CsYbP2O7 (P21/c): theory against experiment

Volume: calculated: r²SCAN 16.42 Å³/atom | experiment: 16.20 Å³/atom (diffraction)